- InSbS3 in P3m1, trigonal: HSE06+D3(BJ) (remark: doubtful: it includes the strain energy of another functional's geometry) E_form -0.6 eV per atom
- Na2H4InO4I in P4/nmm, tetragonal: SevenNet-l3i5+D3(BJ) (machine-learned potential) E_form -1.3 eV per atom
- Co7Cr in P4/mmm, tetragonal, -3% biaxial strain in the (001) plane: TASK net magnetic moment μ 1.8 μB/atom
- La3YAu4Pb4 in C2/m: PET-OMat-S (machine-learned potential) V/N 27 Å³/atom
- CuFeBi in P4/nmm: PBEsol density ρ 10.82 g/cc, average nearest-neighbor distance 2.620 angstrom, a 3.926 angstrom, c-axis length 6.536 angstrom, mean bond length between the Bi site and its 9 nearest neighbours 2.831 angstrom
- FeCs3O4 in I4/mmm, tetragonal: MACE-MPA-0 (machine-learned potential) lowest optical-branch frequency at the BZ center (negative for an imaginary mode) -96.21 cm⁻¹
- C6H7N3OS in P21/c, monoclinic, at 2 GPa: r2SCAN+D3(BJ)-ATM V/N 9 Å³/atom [experiment: C6H7N3OS (P21/c) at ambient pressure: volume = 10.95 Å³/atom (293 K, diffraction)]
- Cu4Mg2CaSr in P4/mmm, tetragonal, -1% uniaxial strain along [100]: r2SCAN N(E) within ~0.4 eV of E_F 0.413 states/eV per atom, elastic strain energy 0.346 meV per atom, uniaxial stress (+ tensile, − compressive) -0.300 GPa
- IrRuVSi3 in Pmm2, orthorhombic: PBEsol V/N 15 Å³/atom
- Co2MoTi3 in P-3m1, trigonal: MACE-MPA-0 (machine-learned potential) E_form -0.3 eV per atom
- SnHfZrTe6 in P3m1, trigonal: BEEF-vdW K_0 17 GPa
- PbCsI3 in Cmcm, orthorhombic: B3LYP calculated band gap 3.5 eV
- NbInO4 in P2/c, monoclinic, +0.5% uniaxial strain along [010]: PET-OMat-S (machine-learned potential) elastic strain energy 0.148 meV per atom, uniaxial stress (+ tensile, − compressive) 0.727 GPa
- Ga2Sc3In2N7 in I4mm, tetragonal: r2SCAN density ρ 6.289 g/cc, average nearest-neighbor distance 2.177 angstrom, a 3.185 angstrom, c-axis length 31.34 angstrom, mean first-shell distance at the In site 2.278 angstrom
- Ga2B2N3Sb in P3m1, trigonal: r2SCAN+rVV10 density ρ 4.974 g/cc, average nearest-neighbor distance 1.930 angstrom, a 2.709 angstrom, c-axis length 17.06 angstrom, mean bond length between the Sb site and its 3 nearest neighbours 2.180 angstrom
- TaAu2 in Immm: PET-OMat-S (machine-learned potential) E_form -0.1 eV per atom
- MoWS4 in Amm2, orthorhombic: rev-vdW-DF2 E_form -1.0 eV per atom
- NbOBrI2 in C2/m, monoclinic, -1% biaxial strain in the (010) plane: rev-vdW-DF2 V/N 29 Å³/atom
- NbZrC2 in P-3m1, trigonal: HSEsol calculated band gap 0.0 eV
- GaMnSc2 in P4/mmm, tetragonal: MS-B86bl net magnetic moment μ 0.7 μB/atom
- AlInSb2 in P63mc, hexagonal, on the lattice of GaAlSb2: TPSS N(E) within ~0.2 eV of E_F 0.342 states/eV per atom
- Cu2Cr in Pnma, orthorhombic: MACE-MPA-0 (machine-learned potential) (remark: not the ground state) Hill shear modulus 43.22 GPa, Young's modulus (Voigt–Reuss–Hill average) 114.2 GPa, Poisson's ratio (Voigt–Reuss–Hill average) 0.321, longitudinal acoustic velocity (polycrystalline average) 4.610 km s⁻¹, transverse sound velocity v_t of the polycrystalline aggregate 2.368 km s⁻¹, elastic-constant Debye temperature T_D 337.0 K
- AsOFCl2 in P21/c, at 2 GPa: rev-vdW-DF2 V/N 20 Å³/atom
- Zr5N4 in R-3m, rhombohedral, at 15 GPa: PET-OMat-S (machine-learned potential) V/N 13 Å³/atom